Computed values

r²SCAN with spin–orbit coupling run on CdSiP₂ chalcopyrite finished: Seebeck coefficient at zero doping and T = 900 K = -352 μV K⁻¹
HSE06 with spin–orbit coupling run on CuS₂F [C222₁], holes in the valence band finished: maximum power factor per unit relaxation time (PF/τ) at 300 K = 0.20 ×10¹⁰ W/(m K² s), maximum power factor per unit relaxation time (PF/τ) at 600 K = 0.67 ×10¹⁰ W/(m K² s), maximum power factor per unit relaxation time (PF/τ) at 900 K = 1.1 ×10¹⁰ W/(m K² s)
r2SCAN run on Mg₂SrO₃ [Immm], absolute temperature 300 K finished: lattice thermal conductivity (k_L) = 11 W/(m K), lattice thermal conductivity without isotope scattering = 11 W/(m K), lattice thermal conductivity κ_L for 100 nm grains = 7.4 W/(m K), lattice thermal diffusivity (D_lat) = 4.2 mm²/s, ρc_v = 2.66 MJ/(m³ K), heat-capacity-weighted anharmonic phonon linewidth as a percentage of frequency = 1.9
r²SCAN+U run on Mo₂Fe₂KO₁₀H₃ [C2/m] (remark: has imaginary modes) finished: frequency of the most unstable phonon mode = -765 cm⁻¹, largest phonon frequency in the Brillouin zone = 3595 cm⁻¹, maximum ω_LO(Γ) = 3595 cm⁻¹
r2SCAN run on VScLa₂S₆ [P2₁/c], absolute temperature 300 K finished: phonon frequency below which 50% of the heat is carried for a grain size of 100 nm = 57 cm⁻¹, phonon frequency below which 90% of the heat is carried for a grain size of 100 nm = 225 cm⁻¹
r²SCAN+U and HSE06 run on GeVO4 [I41md] finished: maximum longitudinal piezoelectric stress coefficient = 1.50 C/m2, max. longitudinal piezo coefficient d = 4.3 pC/N, largest shear component of the piezoelectric strain tensor = 5.3 pC/N, absolute value of the hydrostatic piezoelectric charge coefficient = 0.7 pC/N, maximum longitudinal piezoelectric voltage coefficient = 19.4 mV m/N, max. coupling kt² = 2.0 %
r2SCAN run on Na2CuF4 [P21/c], at 300 K finished: 3rd-order/2nd-order force ratio in percent for thermal displacements with classical statistics = 25, percentage of the inverse lifetime of heat-carrying phonons due to four-phonon collisions = 16, percent of lattice heat conduction due to interband phonon tunneling = 21
r2SCAN run on SrLaSbTe [R3m] finished: powder SHG coefficient = 17.9 pm/V, maximum SHG coefficient d for parallel pump and harmonic polarizations = 26.4 pm/V, Miller's ratio = 0.035 pm/V
r2SCAN run on L21 AlMnNi₂ finished: one-dimensional rms displacement of Ni atoms at 298 K = 0.074 Å, one-dimensional rms displacement of Mn atoms at 298 K = 0.068 Å, one-dimensional rms displacement of Al atoms at 298 K = 0.072 Å
r2SCAN run on columbite-type SnO₂ finished: calculated min. direct gap (incl. SOC) = 2.09 eV [observed: SnO2 (Pbcn): band gap = 3.74 eV (film, optical transmission)]
r²SCAN+rVV10 run on SnBaS₃ [Pnma], absolute temperature 600 K finished: 3rd-order/2nd-order force ratio in percent for thermal displacements with classical statistics = 27, percentage of the inverse lifetime of heat-carrying phonons due to four-phonon collisions = 9, percent of lattice heat conduction due to interband phonon tunneling = 16
r2SCAN run on Al₃Ti [P6₃/mmc] finished: rms Fermi velocity = 0.48 ×10⁶ m/s, electron–phonon coupling-weighted log-average phonon energy ħω_log = 26 meV, Allen–Dynes root-mean-square phonon frequency ω_2 = 29 meV, λ⟨(ħω)²⟩ = 360 meV², phonon energy ħω where cumulative λ(ω) reaches λ/2 = 26 meV, maximum phonon energy = 46 meV
r²SCAN+U run on MoSrF₆ [P312] finished: largest phonon frequency in the Brillouin zone = 647 cm⁻¹, maximum ω_LO(Γ) = 647 cm⁻¹
r²SCAN with spin–orbit coupling run on CuRb₃O₂ [P2₁/c], electrons in the conduction band finished: thermopower S with 1e+18 carriers/cm³ at 300 K = -457 μV K⁻¹, thermopower S with 1e+19 carriers/cm³ at 300 K = -263 μV K⁻¹, thermopower S with 1e+20 carriers/cm³ at 300 K = -97 μV K⁻¹, thermopower S with 1e+21 carriers/cm³ at 300 K = -16 μV K⁻¹
HSE06 run on V₂O₃ [C2/c], V 2p3/2 photoelectron line finished: binding energy with respect to the top of the valence band = 511.16 eV
r²SCAN and r²SCAN+rVV10 run on BiMgCa₂Sb [Cmc2₁] (remark: signs depend on the cell's orientation) finished: linear electro-optic coefficient r23 = 3.01 pm/V, linear electro-optic coefficient r33 = 2.81 pm/V, linear electro-optic coefficient r13 = 1.33 pm/V, linear electro-optic coefficient r51 = -1.07 pm/V, linear electro-optic coefficient r42 = 1.04 pm/V
HSE06 run on PdSm₂BaO₅ [P4/mbm] finished: ε_∞ = 4.72, refractive index = 2.17, optical anisotropy Δn = 0.090, below-bandgap Fresnel reflectance = 0.137, high-frequency polarizability α_∞ = 17.3 Å³ per formula unit
r²SCAN with spin–orbit coupling run on ZrAg₂BaS₄ [I222], electrons in the conduction band (remark: The undoped crystal's own electrons and holes change the coefficient by 10 μV/K or more up to 10¹⁸ per cm³ at 900 K, and the second set's often at heavier doping and lower temperature too. Those values hang on the gap, and on giving electrons and holes the same relaxation time. r2SCAN usually makes a gap too narrow. HSE06 gives these bands a gap of 1.59 eV) finished: maximum power factor per unit relaxation time (PF/τ) at 300 K = 7.2 ×10¹⁰ W/(m K² s), maximum power factor per unit relaxation time (PF/τ) at 600 K = 20 ×10¹⁰ W/(m K² s), maximum power factor per unit relaxation time (PF/τ) at 900 K = 29 ×10¹⁰ W/(m K² s)
r²SCAN+rVV10 run on Ge₃TeSe₂ [P3m1] finished: E above hull = 55 meV atom⁻¹, cohesive energy of the solid = 3.48 eV atom⁻¹, crystallographic density D_x = 5.75 g/cm^3, ΔH_f (incl. SOC) = -0.125 eV atom⁻¹
r²SCAN+U run on PbNiF6 [R-3] finished: Pb-projected ⟨ω_ph⟩ = 140 cm⁻¹, Ni-projected ⟨ω_ph⟩ = 232 cm⁻¹, F-projected ⟨ω_ph⟩ = 290 cm⁻¹
HSE06 with spin–orbit coupling run on In₂CuAgTe₂Se₂ [C2] finished: intrinsic Seebeck coefficient along the direction of highest electrical conductivity at 600 K = -319 μV K⁻¹, intrinsic Seebeck coefficient along the direction of highest electrical conductivity at 900 K = -229 μV K⁻¹, S (undoped, second-best conducting axis, 600 K) = -456 μV K⁻¹, S (undoped, second-best conducting axis, 900 K) = -298 μV K⁻¹, Seebeck coefficient S of the undoped material at 600 K along the principal axis of lowest conductivity = -410 μV K⁻¹, Seebeck coefficient S of the undoped material at 900 K along the principal axis of lowest conductivity = -274 μV K⁻¹
r²SCAN with spin–orbit coupling run on ordered HgSe₀.₇₅S₀.₂₅ [Pmn2₁] (remark: The undoped crystal's own electrons and holes change the coefficient by 10 μV/K or more up to 10¹⁹ per cm³ at 300 K, up to 10²⁰ at 600 K and up to 10²⁰ at 900 K, and the second set's often at heavier doping and lower temperature too. Those values, of which some even have their sign reversed, hang on the gap, and on giving electrons and holes the same relaxation time. r2SCAN usually makes a gap too narrow. HSE06 gives these bands a gap of 0.01 eV) finished: undoped conductivity σ along lattice vector a divided by scattering time τ at 300 K = 0.87 ×10¹⁸ per Ω m s, undoped conductivity σ along lattice vector a divided by scattering time τ at 600 K = 2.2 ×10¹⁸ per Ω m s, undoped conductivity σ along lattice vector a divided by scattering time τ at 900 K = 3.8 ×10¹⁸ per Ω m s, undoped electrical conductivity over relaxation time along the b axis at 300 K = 0.81 ×10¹⁸ per Ω m s, undoped electrical conductivity over relaxation time along the b axis at 600 K = 2.1 ×10¹⁸ per Ω m s, undoped electrical conductivity over relaxation time along the b axis at 900 K = 3.7 ×10¹⁸ per Ω m s
r²SCAN with spin–orbit coupling run on Pd₂P₂O₇ [C2/c] (remark: The undoped crystal's own electrons and holes change the coefficient by 10 μV/K or more up to 10¹⁹ per cm³ at 900 K, and the second set's often at heavier doping and lower temperature too. Those values, of which some even have their sign reversed, hang on the gap, and on giving electrons and holes the same relaxation time. r2SCAN usually makes a gap too narrow. HSE06 gives these bands a gap of 2.85 eV; The holes are so heavy that they may hop rather than move in bands, which the calculation assumes) finished: ratio of electrical conductivity to relaxation time at 600 K without doping = 0.00027 ×10¹⁸ per Ω m s, ratio of electrical conductivity to relaxation time at 900 K without doping = 0.015 ×10¹⁸ per Ω m s
HSE06 with spin–orbit coupling run on BiTe2 [C2/m], electrons finished: (PF/τ)_max (300 K, abs(S) ≥ 100 μV/K) = 3.2 ×10¹⁰ W/(m K² s)
PBEsol with spin–orbit coupling run on Ni₂ThB₂C [I4/mmm] finished: plasma frequency = 5.1 eV, rms Fermi velocity = 0.45 ×10⁶ m/s, spin-summed Fermi-level DOS = 0.55 per eV per atom, electron-phonon interaction constant λ_el-ph = 0.63, electron-phonon coupling parameter for transport = 0.65, phonon energy ħω where cumulative λ_tr(ω) reaches λ_tr/2 = 21 meV
r²SCAN with spin–orbit coupling run on Rb₂S₃ [Cmc2₁] finished: Seebeck coefficient at zero doping and T = 900 K = -860 μV K⁻¹
r2SCAN run on Zn₂La₂SbAsO₂ [P4mm], absolute temperature 300 K finished: median MFP of heat-carrying phonons = 21 nm, median v_g of heat-carrying phonons = 2.2 km/s, thermal-conductivity-weighted median phonon lifetime = 11 ps
PBEsol with spin–orbit coupling run on In₂AuMg₄ [I4/mmm] finished: critical temperature T_c (Coulomb pseudopotential μ* = 0.10) = 0.20 K, critical temperature T_c (Coulomb pseudopotential μ* = 0.16) = 0.00 K
HSE06 with spin–orbit coupling run on wurtzite-stannite ZnCu₂GeS₄, holes in the valence band finished: thermopower S with 1e+18 carriers/cm³ at 300 K = 486 μV K⁻¹, thermopower S with 1e+19 carriers/cm³ at 300 K = 291 μV K⁻¹, thermopower S with 1e+20 carriers/cm³ at 300 K = 124 μV K⁻¹, thermopower S with 1e+21 carriers/cm³ at 300 K = 57 μV K⁻¹
r²SCAN with spin–orbit coupling run on ScCuSeS [C2/m], holes in the valence band (remark: The undoped crystal's own electrons and holes change the coefficient by 10 μV/K or more up to 10¹⁸ per cm³ at 900 K, and the second set's often at heavier doping and lower temperature too. Those values hang on the gap, and on giving electrons and holes the same relaxation time. r2SCAN usually makes a gap too narrow. HSE06 gives these bands a gap of 1.63 eV) finished: thermopower S with 1e+18 carriers/cm³ at 900 K = 511 μV K⁻¹, thermopower S with 1e+19 carriers/cm³ at 900 K = 451 μV K⁻¹, thermopower S with 1e+20 carriers/cm³ at 900 K = 274 μV K⁻¹, thermopower S with 1e+21 carriers/cm³ at 900 K = 142 μV K⁻¹
r2SCAN run on α-PbO2-type TiO₂ finished: ω_LO,max = 850 cm⁻¹
r²SCAN+rVV10 run on Bi₂Te₂S [P2₁/m] (remark: without LO-TO splitting) finished: maximum zone-center phonon frequency (no LO-TO splitting) = 240 cm⁻¹